DFT results

| compound | symmetry | case | functional | remark | result | experiment |
|---|---|---|---|---|---|---|
| Ge$_{5}$Te$_{6}$ | C2/m | In$_\text{Ge}$ defect (site 2 of 3), 1 in 15 | OFR2 | doubtful: it includes the strain energy of another functional's geometry | energy of substitution -0.74 eV | - |
| Pt$_{4}$AuCu | P4/mmm | - | r2SCAN meta-GGA | - | ΔH$_{f}$ -0.02 eV atom⁻¹ | - |
| (110)-oriented AgCu$_{2}$Zn$_{3}$ surface | P4/mmm | 6.0 Å film | SevenNet-l3i5 (machine-learned potential) | - | specific surface energy 1.00 J m-2 | - |
| Ba$_{2}$La$_{4}$Sb$_{3}$O$_{2}$ | I4/mmm | - | HSE06 hybrid DFT | - | density of states within about 0.4 eV of the Fermi energy 0.317 states/eV per atom | - |
| WPt$_{6}$Cu | P4/mmm | - | HSE06 hybrid DFT | - | density of states within about 0.4 eV of the Fermi energy 0.449 states/eV per atom | - |
| delafossite AgAlO2 | R-3m | - | r2SCAN meta-GGA | - | theoretical largest E$_{g}$ near the Fermi energy 1.861 eV; theoretical energy separation between the highest filled and lowest empty states 1.861 eV | band gap 3.2 eV (3-layer polytype, powder, diffuse reflectance) |
| Mn$_{2}$SnS$_{6}$ | C2/m | sheet, 2 layers | HSE06 hybrid DFT | - | electron affinity 5.54 eV | - |
| MgTa$_{3}$B$_{8}$ | P6/mmm | Ca$_\text{Mg}$ defect, 1 in 4 | HSEsol | - | density of states within about 0.4 eV of the Fermi energy 0.193 states/eV per atom | - |
| (110)-oriented Au$_{4}$Cu$_{5}$Zn surface | C2/m | 11.2 Å film | GGA-PBEsol | - | density of states within about 0.2 eV of the Fermi energy 0.338 states/eV per atom | - |
| W$_{2}$Ti$_{3}$V$_{3}$Si$_{8}$ | Pmm2 | - | r2SCAN meta-GGA | - | lattice parameter along the a axis 2.983 angstrom; lattice constant b 7.924 angstrom; lattice parameter c 9.506 angstrom | - |
| Sc$_{3}$CuAl$_{2}$ | - | (101) film, about 12 Å thick ({310} on the underlying cubic axes), with Ga for the outermost Al | r2SCAN meta-GGA | - | density of states within about 0.2 eV of the Fermi energy 0.583 states/eV per atom | - |
| (001)-oriented Pt$_{3}$Ag$_{2}$ surface | I4/mmm | 10.1 Å film | GAM | - | work function Φ 4.16 eV | - |